DFT results

According to LDA, CaZnTeSO8 [#156] has a calculated band-gap energy of 2.25 eV. At the GGA-PBEsol level, Ti4AuAsC2 [#187] (on the lattice of Ti4AuAsN2) shows a calculated band-gap energy of 0.00 eV. At the LDA level, Sr2Ge3O8 [#12] shows a calculated band-gap energy of 2.67 eV. According to TASK, CrO [#131] has a calculated band-gap energy of 1.95 eV. At the evGW@r2SCAN level, Ba4AsTe2I [#139] (on the lattice of Ba4SbTe2I) shows a calculated band-gap energy of 2.04 eV. At the rev-vdW-DF2 level, Ba2BiTaO6 [C2/m] (-1% uniaxial strain along [100]) shows a calculated band-gap energy of 2.57 eV. Experimentally, Ba2BiTaO6 (R-3) has a band gap of 3.2 eV (film, 40 nm, optical absorption). At the GGA-PBEsol level, Ga2Al3AsSb4 [#8] shows a calculated band-gap energy of 0.39 eV. At the HSE level, NbRu3 [#139] (-1.2% uniaxial strain along [001]) shows a calculated band-gap energy of 0.00 eV. Measurements on unstrained NbRu3 (phase not stated) find a band gap of 0 eV (a metal, no gap).